{"compound": "Zr2Ni6Rh", "space_group": "C2/m", "method": "DFT-r2SCAN", "remark": "the magnetic order is undecided", "magnetization M [μB per atom]": 0.12}
{"compound": "Na15Al17Se32", "space_group": "P1", "method": "DFT-r2SCAN", "magnetization M [μB per atom]": 0.00}
{"compound": "Ag2SiO3", "space_group": "C2/c", "method": "DFT-r2SCAN", "magnetization M [μB per atom]": 0.00}
{"compound": "Mg5NbRh4", "space_group": "Cmmm", "method": "DFT-r2SCAN", "magnetization M [μB per atom]": 0.00}
{"compound": "Ni6SnSb", "space_group": "Pmm2", "method": "DFT-r2SCAN", "magnetization M [μB per atom]": 0.00}
{"compound": "MgFe2O4 (magnesium ferrite)", "space_group": "R-3m", "method": "r2SCAN+U+rVV10", "magnetization M [μB per atom]": 0.00, "experimental value": "MgFe2O4 (alloy, Fd-3m): saturation moment per atom 0.1668 μB (10 K, magnetometry to 90 kOe)"}
{"compound": "Ta5W17GeSb", "space_group": "I4mm", "method": "DFT-r2SCAN", "magnetization M [μB per atom]": 0.00}
{"compound": "florenskyite (TiFeP)", "method": "DFT-r2SCAN", "magnetization M [μB per atom]": 0.00}
{"compound": "U3Ni3Sb4", "space_group": "I-43d", "method": "r2SCAN+rVV10", "remark": "the magnetic order is undecided", "magnetization M [μB per atom]": 0.20}
{"compound": "CuAl", "space_group": "Pm-3m", "method": "DFT-r2SCAN", "magnetization M [μB per atom]": 0.00}
{"compound": "Ti15Ga5Sn4", "space_group": "Cmcm", "method": "DFT-r2SCAN", "remark": "the magnetic order is undecided", "magnetization M [μB per atom]": 0.00}
{"compound": "HfICl2", "space_group": "Pmmn", "method": "r2SCAN+rVV10", "magnetization M [μB per atom]": 0.00}